Simulation summary

Task: estimate the PBE result for rhombohedral CuBiSbCl (R3m) (at 1 GPa).
Answer: effective mass of electrons 0.28 m_0

Q: What does HSE06@PBE give for monoclinic In3Ga5P8 (Pm)?
A: The theoretical E_gap is 1.90 eV.

Task: estimate the rigid-ion Morse (force field) result for rhombohedral Sc2MgO4 (R3m) (at 2.5 GPa).
Answer: volume 12.3 Å³ per atom

Task: estimate the PBE result for 4H-ZnS (P63mc) (started as P63mc (form 1)).
Answer: lowest ω_opt(Γ) (< 0 if imaginary) 53.77 cm⁻¹, ⟨ε_∞⟩ 5.886, directionally averaged long-wavelength refractive index 2.426 and birefringence (n_e − n_o) 0.011
Measurements on ZnS (phase not stated) find an electronic permittivity of 5. Measurements on ZnS (wurtzite, P63mc) find a size of the birefringence of 0.004 (single crystal, at 1400 nm). Measurements on ZnS (zincblende, F-43m) find a refractive index of 2.4 (300 K).

Task: estimate the r²SCAN result for cubic ThFe2 (Fd-3m) (at 12 GPa).
Answer: average DOS within approximately ±0.2 eV of the Fermi level 1.032 states/eV per atom, spin polarization ratio near the Fermi energy -49.17 % and largest atomic spin magnetic moment 2.267 μ_B

Task: estimate the LDA result for CuSbCl4 (C2/m).
Answer: volume 22.8 Å³ per atom

Task: estimate the WC result for trigonal Mg3Se2Te (P3m1) (+1.5% biaxial strain in the (0001) plane).
Answer: theoretical lowest direct bandgap 1.767 eV

Task: estimate the PBEsol result for LaPd2 (P6/mmm) (+2% biaxial strain in the (0001) plane).
Answer: volume 22.0 Å³ per atom

Q: What does PBEsol give for cubic perovskite PbHfO3 (started as Pmmm)?
A: The formation energy from the elements is -2.60 eV per atom.

Q: What does PBEsol give for monoclinic Y2ScInN4 (C2/m) (+2.4% uniaxial strain along [001])?
A: The volume is 13.2 Å³ per atom.

Q: What does HSE06 give for SrTiO2Se (Pmm2) (at 2.5 GPa)?
A: The theoretical lowest direct bandgap is 2.269 eV.

Task: estimate the PBE result for Mo (Im-3m).
Answer: average DOS within approximately ±0.2 eV of the Fermi level 0.628 states/eV per atom, average band velocity magnitude at E_F 7.780 10⁵ m/s, Voigt–Reuss–Hill shear modulus 121.4 GPa, E_Hill 316.1 GPa, C11 469.1 GPa and C12 163.7 GPa
In experiments on it, the shear modulus is 125.6 GPa (bcc, polycrystal, 293 K), the Young's modulus is 320 GPa (bcc, 293 K), the C11 is 455 GPa (single crystal) and the C12 is 173 GPa (bcc).

Q: What does MACE-MPA-0 (machine-learned potential) give for trigonal ZnMnSeS (P3m1) (+1.6% biaxial strain in the (0001) plane, other dimensions held)?
A: The strain energy is 3.775 meV/atom and the average in-plane stress (tensile positive) is 1.589 GPa.

Q: What does PBE0@PBE give for a sheet of HfZrS4 (+3% biaxial strain in its plane)?
A: The theoretical E_gap is 3.28 eV.

Task: estimate the PBEsol result for tetragonal Cd2SO (P4/mmm) (remark: doubtful).
Answer: average DOS within approximately ±0.2 eV of the Fermi level 0.014 states/eV per atom

Q: What does PBE give for layered perovskite Sr2RuO4?
A: The a is 3.881 Å, the c is 12.89 Å, the density is 5.821 g/cm^3, the mean nearest-neighbor separation is 2.129 Å, the shortest Sr–neighbor distance in the first coordination shell is 2.445 Å and the d_max from Sr to its first coordination shell is 2.751 Å.
Experimentally, it has a = 3.87, c = 12.74 Å (K2NiF4 type) and a density of 5.911 g/cm³ (K2NiF4 type).

Q: What does r²SCAN give for trigonal Ti5NbN6 (P-3m1) (+0.75% uniaxial strain along [1-100])?
A: The a is 3.025 Å, the c is 14.85 Å, the density is 5.900 g/cm^3, the mean nearest-neighbor separation is 2.124 Å, the shortest Ti–neighbor distance in the first coordination shell is 2.105 Å and the d_max from Ti to its first coordination shell is 2.137 Å.

Task: estimate the SCAN result for Ge (Ia-3) (remark: doubtful: it includes the strain energy of another functional's geometry).
Answer: E − E_lonsdaleite 142.8 meV/atom

Q: What does revPBE give for orthorhombic YHfC4 (Pmmm) (+1% biaxial strain in the (001) plane)?
A: The theoretical E_gap is 0.00 eV.

Task: estimate the PBE result for orthorhombic MnNbO4 (Cmmm) (remark: not the ground state).
Answer: formation energy from the elements -2.23 eV per atom

Task: estimate the PBEsol result for trigonal Zr4Al2CN (P-31m).
Answer: formation energy from the elements -0.99 eV per atom

Task: estimate the PBE result for orthorhombic Na2CrO4 (Cmcm) (remark: doubtful).
Answer: a 5.984 Å, cell length b 9.362 Å, c 7.171 Å, density 2.678 g/cm^3 and mean nearest-neighbor separation 1.856 Å
As measured, Na2CrO4 (Cmcm) has a = 5.862, b = 9.251, c = 7.145 Å (diffraction, on the paper's own axes) and a density of 2.72 g/cm³ (orthorhombic, 298 K).

Q: What does revPBE+D3(BJ) give for trigonal Au3Bi3In2Sn (P3m1) (+3% biaxial strain in the (0001) plane)?
A: The average DOS within approximately ±0.2 eV of the Fermi level is 0.464 states/eV per atom.

Q: What does SevenNet-l3i5 (machine-learned potential) give for rhombohedral Mg5Zn2O7 (R-3m) (+1.5% uniaxial strain along [11-20])?
A: The strain energy is 1.484 meV/atom and the stress along the uniaxial loading direction (positive for tension) is 3.209 GPa.